Computed values

A thin (10-10)-oriented layer of GaN (roughly 11 angstroms thick) was studied in r2SCAN+D3(BJ), where its E_vac − E_VBM equals 5.90 eV.
Within MACE-MPA-0 (machine-learned potential), cubic Fe3GeC in Pm-3m is found to have an average volume per atom of 10.9 Å³ per atom.
ZnCdGeSiO6 in R3 was studied in PBE, where its computed max. energy gap near EF equals 2.528 eV and its computed HOMO-LUMO gap equals 2.528 eV.
Within r2SCAN+D3(BJ), Ga substituting for Mg in Mg3ZnO4 in Pm-3m (1 in 12) (remark: doubtful) is found to have a net magnetic moment of the simulation cell (spin only) of 0.406 μ_B and a largest atomic spin magnetic moment of 0.079 μ_B.
Within PBE, a (11-20)-oriented rhombohedral CoAuTl2Al2 surface in R-3m (6.3 Å thick layer) is found to have an E_surf of 0.81 J m-2.
A neutral magnesium monovacancy in hexagonal RbMgBO3 in P63/mmc (supercell of 36 atoms) was studied in HSEsol, where its computed max. energy gap near EF equals 5.422 eV, its computed HOMO-LUMO gap equals 0.117 eV, its net magnetic moment of the simulation cell (spin only) equals 1.981 μ_B and its largest atomic spin magnetic moment equals 0.132 μ_B.
Within vdW-DF-C09, the (0001) surface of hcp Ir in P63/mmc (20.0 Å film) is found to have a work function of 5.32 eV. Experiment gives Ir (phase not stated) a work function of 5.4 eV (value at 0 K, vacuum thermionic emission).
A neutral yttrium monovacancy (site 2 of 2) in monoclinic Sc4Y3N7 in C2/m (relative to the pure elements, supercell of 42 atoms) was studied in r2SCAN+rVV10, where its ΔEf equals 9.23 eV.
Within MACE-MPA-0 (machine-learned potential), the (010) surface of brookite TiO2 in Pbca (4.6 Å film) is found to have an E_surf of 0.56 J m-2. In the lab, TiO2 (brookite, Pbca) shows a mean surface energy of 1 J/m² (calorimetry).
Within LDA, a neutral Li vacancy (2-fold site) in Li3N in P6/mmm (32-atom cell) (remark: doubtful) is found to have a net magnetic moment of the simulation cell (spin only) of 0.902 μ_B.
a (11-20)-oriented rhombohedral Al2AsBi surface in R3m (6.3 Å thick layer) was studied in revPBE (remark: doubtful: it includes the strain energy of another functional's geometry), where its E_surf equals 0.36 J m-2.
A sulfur substitutional on antimony (next to 4 Al) in triclinic GaAl5P4Sb2 in P1 (1/4 substitution) was studied in PBEsol, where its computed max. energy gap near EF equals 0.610 eV and its computed HOMO-LUMO gap equals 0.000 eV.
Within PBE+D3(BJ), monoclinic LiGaS2 in C2 is found to have a unit-cell edge length a of 5.508 Å, a b-axis length of 5.507 Å, a lattice parameter c of 4.927 Å, a mass density of 3.128 g/cm^3, a nearest-neighbor distance averaged over all atoms of 2.347 Å and a mean Ga–neighbor distance (4 nearest neighbors) of 2.347 Å. In experiments on LiGaS2 (Pna21), the density is 2.94 g/cm³ (calculated X-ray density).
Within PBE, a (001)-oriented rock salt CdO surface (4.8 Å thick layer) is found to have an E_surf of 0.54 J m-2. Measurements on CdO (Fm-3m) find a mean surface energy of 0.5 J/m² (rough surface enthalpy from heat of dissolution of powder, heat of solution calorimetry).
a (010)-oriented ferroelectric NaNO2 surface (8.1 Å thick layer) was studied in MACE-MPA-0+D3(BJ) (machine-learned potential), where its E_surf equals 0.56 J m-2.
Within PBE, the (001) surface of orthorhombic InS in Pnnm (3.9 Å film) is found to have a computed band gap Eg of 1.25 eV. Experiment gives bulk InS (orthorhombic, Pnnm) a band gap of 2.11 eV (single crystal, 10 K, optical absorption).
Within PET-MAD-S 1.6 (machine-learned potential), the (100) surface of Zr2Au in I4/mmm (5.0 Å film) is found to have an E_surf of 2.00 J m-2.
orthorhombic SnO in Pmn21 was studied in PET-OMat-S+D3(BJ) (machine-learned potential), where its average volume per atom equals 18.1 Å³ per atom. As measured, SnO (P4/nmm) has a volume of 18.13 Å³/atom (296 K, diffraction).
Within rigid-ion Morse (force field), rhombohedral ordered Mg0.5Zn0.5O in R3m is found to have an average volume per atom of 11.9 Å³ per atom.
Within PBEsol, a (11-20)-oriented trigonal Ge3C surface in P3m1 (3.6 Å thick layer) is found to have a nearest-neighbor distance averaged over all atoms of 2.018 Å, a slab thickness between the outermost nuclei of 3.199 Å and a minimum atomic pair distance r_min of 1.869 Å.
YBiAlGaO6 in R3 was studied in PBEsol, where its energy of mixing ΔE_mix (reference states: Bi2AlGaO6 and Y2AlGaO6, both in space group R3) equals 12.72 meV atom⁻¹ and its direction-averaged hole mass mh (harmonic mean) equals 1.628 m_0.
orthorhombic MgNiF4 in Cmmm was studied in PBEsol, where its magnetic moment per atom equals 0.33 Bohr magnetons per atom.
Within PBE, Hg substituting for In in InAlBAs3 in P3m1 (1 in 4) is found to have a ΔE_sub of 0.72 eV.
Within PBEsol, a 2D sheet of Fe2PCl (remark: doubtful: differences from other cells or methods may come from unequal k-meshes, smearings or other settings) is found to have a largest atomic spin magnetic moment of 2.158 μ_B.